Compound	Space group	System	experiment	Functional	Remark	Result
Al3Ga2InP6	P-4m2	-	-	HSE06	-	calculated widest band gap in the vicinity of the Fermi level 2.248 eV; calculated HOMO-LUMO energy gap ΔEHL 2.248 eV
TiSi3O8	C2	-	-	HSE06	-	calculated widest band gap in the vicinity of the Fermi level 6.251 eV; calculated HOMO-LUMO energy gap ΔEHL 6.251 eV
V3Ba2O9	P21	oxygen-site chlorine (site 9 of 9), 1 of 18 replaced	-	LC-ωPBE	doubtful	calculated widest band gap in the vicinity of the Fermi level 8.157 eV
Zn2HgCd3Te6	P1	-	-	HSE06	-	calculated widest band gap in the vicinity of the Fermi level 1.280 eV; calculated HOMO-LUMO energy gap ΔEHL 1.280 eV
ZnGaInO4	R3m	gallium-site lithium, 1 of 7 replaced	undoped ZnGaInO4 (R-3m): band gap 3.27 eV (powder, optical gap)	HSE06	-	calculated widest band gap in the vicinity of the Fermi level 2.277 eV; calculated HOMO-LUMO energy gap ΔEHL 0.284 eV; total magnetization of the cell 2 Bohr magnetons; largest atomic spin magnetic moment 0.367 Bohr magnetons
CuAg2PO4	P1	neutral silver-site vacancy (5-fold site), 32-site supercell	-	HSE06	-	calculated widest band gap in the vicinity of the Fermi level 0.992 eV; calculated HOMO-LUMO energy gap ΔEHL 0.536 eV; total magnetization of the cell 0.999 Bohr magnetons; largest atomic spin magnetic moment 0.728 Bohr magnetons
Ag3SbSe3	R-3	As substituting for Sb, 1 in 4	-	PBEsol	-	calculated widest band gap in the vicinity of the Fermi level 0.456 eV; calculated HOMO-LUMO energy gap ΔEHL 0.456 eV
LaSAt	R-3m	-	-	HSE06+D3(BJ)	-	calculated widest band gap in the vicinity of the Fermi level 3.103 eV; calculated HOMO-LUMO energy gap ΔEHL 3.103 eV
NbCu3S3Se	R3m	selenium-site phosphorus, 1 of 4 replaced	-	HSE06	-	calculated widest band gap in the vicinity of the Fermi level 2.224 eV; calculated HOMO-LUMO energy gap ΔEHL 0.000 eV
ordered In0.125Ga0.75Al0.125N	F-43m	-	-	RS-DDH	-	calculated widest band gap in the vicinity of the Fermi level 2.823 eV; calculated HOMO-LUMO energy gap ΔEHL 2.823 eV
theta-Al2O3	-	oxygen-site phosphorus (site 1 of 3), 1 of 36 replaced	undoped Al2O3 (θ, C2/m): band gap 7.4 eV	HSE06	-	calculated widest band gap in the vicinity of the Fermi level 2.904 eV; calculated HOMO-LUMO energy gap ΔEHL 1.588 eV; total magnetization of the cell 1 Bohr magnetons; largest atomic spin magnetic moment 0.383 Bohr magnetons
Mg2CdZnO4	Pm	neutral Cd vacancy (site 2 of 2), 32-atom cell	-	HISS	-	calculated widest band gap in the vicinity of the Fermi level 1.449 eV; calculated HOMO-LUMO energy gap ΔEHL 0.866 eV; total magnetization of the cell 2 Bohr magnetons; largest atomic spin magnetic moment 0.733 Bohr magnetons